According to HSE06@PBE, TaLi2SbO6 [No. 146] (+4.5% shear, axes [0001] and [11-20]) has a calculated minimum direct band gap of 5.208 eV.
According to HSEsol, Te4Se5 [No. 1] ((100) biaxial strain, ε = -1.5%) has a calculated minimum direct band gap of 0.538 eV.
According to HSE06@PBE, NaIO2F2 [No. 63] ((010) biaxial strain, ε = -1.2%) has a calculated minimum direct band gap of 5.841 eV.
According to GW (G₀W₀@PBE), SnSi3 [No. 160] has a calculated minimum direct band gap of 0.913 eV.
At the GLLB-SC level, InScN2 [No. 156] (constrained to the ScGaN2 lattice) shows a calculated minimum direct band gap of 3.166 eV.
In the lab, unstrained RuSi (P213) shows a band gap of 0.31 eV (activated resistivity). According to HSE06@PBE, FeSi-type ruthenium monosilicide [No. 198] (-1.5% axial strain in the [111] direction) (remark: doubtful: the step to a band edge, which was taken from another method's bands, may not hold here) has a calculated minimum direct band gap of 0.407 eV.
According to HSE, Cd4Mg2Se3Te3 [No. 156] (-2.4% axial strain in the [11-20] direction) has a calculated minimum direct band gap of 1.239 eV.
At the r²SCAN level, LaTaO4 [Cmmm] (on the lattice of YTaO4) shows a calculated minimum direct band gap of 3.538 eV.
According to GW (G₀W₀@PBE), In2AlSb3 [P3m1] has a calculated minimum direct band gap of 0.746 eV.
Experiment gives BaSrTi2O6 (alloy, Pm-3m) a smallest direct gap of 3.96 eV (film, optical transmittance). According to HSE, BST 50/50 [No. 107] has a calculated minimum direct band gap of 3.244 eV.
In experiments on TiO2 (anatase, I41/amd), the smallest direct gap is 3.5 eV. According to LAK, cubic titanium(IV) oxide [No. 225] has a calculated minimum direct band gap of 2.366 eV.
According to HSE06@PBE, Sn2SrCaO6 [No. 225] has a calculated minimum direct band gap of 3.316 eV.
According to GFN1-xTB (tight binding), ZrGeSi4N8 [F-43m] has a calculated minimum direct band gap of 2.032 eV.
At the GGA-PBEsol level, LiScAs2O7 [C2] shows a calculated minimum direct band gap of 3.646 eV.
Experiment gives unstrained LiNbO3 (R3c) a smallest direct gap of 4.0 eV (single crystal, 298 K, direct transition). According to HSE, ferroelectric LiNbO3 [R3c] (+0.8% uniaxial strain along [11-20]) has a calculated minimum direct band gap of 4.881 eV.
At the GW (G₀W₀@PBE) level, NbNaS2 [No. 194] ((0001) biaxial strain, ε = -2.25%) shows a calculated minimum direct band gap of 1.815 eV.